Q: What does MACE-MPA-0 (machine-learned potential) give for Mg-site Nb in chalcopyrite magnesium silicon phosphide (1 out of 10)?
A: The substitution energy is 1.40 eV.

Q: What does DFT-r2SCAN give for Sc4HfN4 (space group R-3m)?
A: The computed band gap is 0.00 eV.

Task: estimate the r²SCAN+rVV10 result for the (010) surface of Ti4Fe2As3 (space group Amm2) (11.1 Å film) (remark: doubtful).
Answer: computed band gap 0.00 eV

Q: What does DFT (LDA) give for Ti6Al2PN (space group C2/m) (remark: doubtful: it includes the strain energy of another functional's geometry)?
A: The energy of mixing from Ti3AlN and Ti3AlP in the Cmcm structure is 19.14 meV/atom.

Task: estimate the PET-OMat-S (machine-learned potential) result for Co4Ni8Cu (space group C2/m) (remark: without LO-TO splitting).
Answer: highest zone-center phonon frequency 276 cm⁻¹

Q: What does DFT-r2SCAN give for Zn substituting for Ge in SrCo2GeP (space group I4mm) (1 in 5)?
A: The density of states within about 0.4 eV of the Fermi level is 0.516 states/eV per atom.

Task: estimate the DFT-PBEsol result for a neutral Te self-interstitial in SrRuTeO6 (space group P312) (27-atom host supercell).
Answer: net spin moment of the cell 2 μB and largest spin moment on one atom 1.037 μB

Q: What does DFT-PBEsol give for the (1 0 0) surface of Si4C3Ge (space group Pmn21) (8.0 Å thick film)?
A: The surface energy is 1.53 J/m².

Q: What does DFT (LDA) give for Ag-site Mg (next to 12 Ag) in Ag3Cu4 (space group R-3m) (dopant: Mg, 16.7%)?
A: The density of states within about 0.4 eV of the Fermi level is 0.294 states/eV per atom.

Task: estimate the DFT-PBEsol result for Sr2Fe3O3S2 (space group Pbam).
Answer: density of states within about 0.4 eV of the Fermi level 0.539 states/eV per atom, spin polarisation near the Fermi level -41.98 % and largest spin moment on one atom 3.089 μB
Measurements on Sr2Fe3O3S2 (Pbam) find an ordered moment of 3.75 μB (for Fe, 2 K, neutron powder diffraction).

Q: What does PET-OMAD-S (machine-learned potential) give for the (11-20) surface of ordered In0.75Al0.25As (space group P3m1) (6.3 Å thick film)?
A: The surface energy is 0.53 J/m².

Task: estimate the BEEF-vdW result for the (100) surface of In3Ga2AsSb4 (space group Imm2) (6.7 Å film).
Answer: electron affinity 4.61 eV

Task: estimate the DFT-PBEsol result for the neutral As vacancy in K3BiAs6Se12 (space group P-3) (44 atoms per supercell, pure elements as reference).
Answer: formation energy 1.50 eV

Task: estimate the DFT-PBEsol result for the (1 1 0) surface of MgY3Pd2CuAl2 (space group Amm2) (5.7 Å thick film).
Answer: density of states within about 0.2 eV of the Fermi level 0.720 states/eV per atom

Task: estimate the r²SCAN+D3(BJ) result for S-site Br in MoSTe (space group Pnma) (1 out of 8).
Answer: lattice constant a 13.90 Å, lattice constant b 3.348 Å, lattice constant c 5.757 Å, mean distance from the doped site to its 3 nearest neighbours 2.600 Å and change in volume per atom 0.712 %

Task: estimate the DFT-r2SCAN result for the neutral Zn vacancy (site 3 of 3) in Zr4NbZn5 (space group P4/mmm) (40-atom host supercell).
Answer: density of states within about 0.4 eV of the Fermi level 0.626 states/eV per atom

Q: What does MS1 give for TaNb2WC3 (space group R3m)?
A: The density of states within about 0.4 eV of the Fermi level is 0.409 states/eV per atom.

Task: estimate the DFT (LDA) result for a sheet of MnGeTe3 (space group R-3) (2 layers).
Answer: net magnetic moment 0.71 μB per atom

Task: estimate the DFT-r2SCAN result for Sn substituting for Si in CaPtSi (space group P213) (1 in 16).
Answer: lattice constant a 6.374 Å, mean distance from the doped site to its 3 nearest neighbours 2.563 Å and change in volume per atom 1.417 %

Q: What does DFT-PBEsol give for ordered Ga0.4Al0.6N (space group C2/m) (remark: doubtful)?
A: The hole mass (harmonic mean over directions) is 0.693 m_e.

Task: estimate the DFT-PBEsol result for the neutral Cu vacancy in CaYCu2Ge2 (space group P-3m1) (24-atom host supercell).
Answer: density of states within about 0.4 eV of the Fermi level 0.501 states/eV per atom

Task: estimate the r²SCAN+D3(BJ)+SOC result for the (11-20) surface of LaScSe2 (space group R-3m) (7.9 Å thick film) (remark: doubtful: it includes the strain energy of another functional's geometry).
Answer: surface energy 1.11 J/m²

Task: estimate the HSEsol result for the (1 0 0) surface of Sc2Pt5Zn (space group Pbam) (13.9 Å thick film).
Answer: work function 4.10 eV

Q: What does DFT-PBEsol give for IrAl3 (space group P42/mnm)?
A: The density of states within about 0.4 eV of the Fermi level is 0.206 states/eV per atom.

Q: What does DFT-HSE06 give for the (1 1 0) surface of V3W5 (space group P4/mmm) (6.5 Å thick film) (remark: doubtful: it includes the strain energy of another functional's geometry)?
A: The surface energy is 3.61 J/m².

Q: What does rev-vdW-DF2 give for Pt-site Ni (next to 2 Cu and 10 Pt) in Pt8Cu (space group I4/mmm) (dopant: Ni, 12.5%) (remark: doubtful)?
A: The net spin moment of the cell is 0.417 μB.

Q: What does SCAN+rVV10 give for Cu-site W (site 2 of 2) in kesterite-type Cu2ZnGeTe4 (1 out of 8) (remark: doubtful: the moment doesn't fit the electron count, so bands are partly filled on this k-mesh)?
A: The computed gap between filled and empty levels is 0.000 eV.

Task: estimate the DFT-r2SCAN result for the (100) surface of Cu2SnS3 (space group Cmc21) (17.0 Å film).
Answer: surface energy 0.29 J/m²

Task: estimate the DFT-HSE06 result for the (1 0 0) surface of LaIrRhSnP (space group P4/nmm) (8.2 Å thick film).
Answer: density of states within about 0.2 eV of the Fermi level 0.443 states/eV per atom

Q: What does DFT-HSE06 give for a neutral O vacancy in YAlO2S (space group P4mm) (40-atom cell)?
A: The computed widest gap near the Fermi level is 2.527 eV and the computed gap between filled and empty levels is 2.527 eV.

Q: What does rMS-RPBEl give for the (1 1 1) surface of cubic cesium hafnium bromide (6.2 Å thick film)?
A: The electron affinity is 2.56 eV.

Q: What does LDA (VWN) give for ordered Ni3Si0.5Ge0.5 (space group Fm-3m) (remark: doubtful: it includes the strain energy of another functional's geometry)?
A: The energy of mixing from Ni3Si and Ni3Ge in the Pm-3m structure is 5.401 meV/atom.